Crystal & Symmetry & Case & Theory & Remark & Result & measured \\
\hline
Lu3PBi2 & P-3m1 & -2.25% biaxial strain in the (0001) plane & revTPSS & - & DOS within ~0.2 eV of E_F 0.252 states/eV per atom & - \\
ZrRuFeSn & F-43m & - & PBEsol & - & DOS within ~0.2 eV of E_F 0.175 states/eV per atom; average v_F 2.080 10⁵ m/s; isotropic shear modulus μ (Hill approximation) 103.0 GPa; polycrystalline Young's modulus (Hill) 263.7 GPa; stiffness matrix element C11 338.5 GPa; stiffness matrix element C12 131.2 GPa & - \\
Li2CdSn & F-43m & on the lattice of Li2MgSn & HSE06 & - & DOS within ~0.2 eV of E_F 0.036 states/eV per atom & - \\
ScFeO3 & R-3c, #167 & - & LDA & - & DOS within ~0.2 eV of E_F 0.797 states/eV per atom; spin polarization ratio near the Fermi energy -58.44 %; largest local spin magnetic moment μ_spin 2.810 Bohr magnetons & ScFeO3 (R3c): ordered moment 3.71 μB (for Fe, roughly, at 5 K) \\
B2 RuAl & Pm-3m & +1.5% shear strain between [001] and [110] & r²SCAN & - & DOS within ~0.2 eV of E_F 0.749 states/eV per atom; average v_F 5.852 10⁵ m/s; E_strain 1.279 meV/atom; shearing stress 2.071 GPa & - \\
W2Ru5Ni & Amm2, #38 & (001) biaxial strain, ε = +2% & r²SCAN & doubtful: the average over energy may be far from the value at the Fermi level itself, and can even change the other way & DOS within ~0.2 eV of E_F 0.692 states/eV per atom & - \\
GeSn3 & Pmmn, #59 & - & r²SCAN & - & DOS within ~0.2 eV of E_F 0.039 states/eV per atom & - \\
Ta2W3C2N3 & Amm2, #38 & - & BLYP & - & DOS within ~0.2 eV of E_F 0.192 states/eV per atom & - \\
BaMgCu & P4/nmm, #129 & - & MS2 & - & DOS within ~0.2 eV of E_F 0.771 states/eV per atom & - \\
Ni3Pt4Cu & P4/mmm, #123 & at p = 5 GPa & r²SCAN & - & DOS within ~0.2 eV of E_F 0.847 states/eV per atom; spin polarization ratio near the Fermi energy -56.90 %; largest local spin magnetic moment μ_spin 0.988 Bohr magnetons & - \\
neptunium monophosphide & Fm-3m, #225 & - & PBEsol & - & DOS within ~0.2 eV of E_F 3.302 states/eV per atom; average v_F 0.914 10⁵ m/s; spin polarization ratio near the Fermi energy 87.31 %; isotropic shear modulus μ (Hill approximation) 34.64 GPa; polycrystalline Young's modulus (Hill) 93.29 GPa; stiffness matrix element C11 278.1 GPa & - \\
Mo3Ru2Ni & P-6m2, #187 & - & PBEsol+SOC & - & DOS within ~0.2 eV of E_F 0.883 states/eV per atom & - \\
BaCd2Pd & Cmcm, #63 & - & r²SCAN & doubtful: the k-mesh, or the interpolation on it, may be too coarse & DOS within ~0.2 eV of E_F 0.471 states/eV per atom & - \\
ε-Ag3Sn & - & sheared by +4.5% between the [010] and [001] axes & r2SCAN+D3(BJ)-ATM & - & DOS within ~0.2 eV of E_F 0.264 states/eV per atom; E_strain 3.389 meV/atom; shearing stress 1.305 GPa & - \\
YPd5Al4 & P4/mmm, #123 & under uniaxial strain of -1.5% in the [100] direction & HISS & - & DOS within ~0.2 eV of E_F 0.301 states/eV per atom & - \\
MgIrRhAl & F-43m, #216 & (001) biaxial strain, ε = +1% & optB88-vdW & - & DOS within ~0.2 eV of E_F 0.276 states/eV per atom; average v_F 9.073 10⁵ m/s; E_strain 2.724 meV/atom; average in-plane normal stress (+ tensile, − compressive) 2.996 GPa & - \\